First-principles data

At the DFT (PBEsol) level, MnFe(11-20) (P-6m2, No. 187) (7.3 Å film) (remark: doubtful) shows a surface energy σ of 3.51 J m⁻². According to HSE06 hybrid DFT, neutral Pd on the Sb site (Pd_Sb) (4-fold site) in Ba2MgPd4Sb3 (P-4m2, No. 115) (30-atom cell, from the pure elements) (remark: doubtful: it includes the strain energy of another functional's geometry) has an E_f of 2.06 eV. According to DFT (PBEsol), KPrTe2 (R-3m, No. 166) has an atomic volume of 36.3 Å3/atom. Measurements on it find a volume of 37.21 Å³/atom (diffraction). According to r2SCAN meta-GGA, P substituting for S (site 1 of 4) in Hf3Zr2S8Te2 (P-3m1) (1 in 32) has an electronic DOS in a window of about ±0.4 eV centered on the Fermi energy of 0.148 states/eV per atom.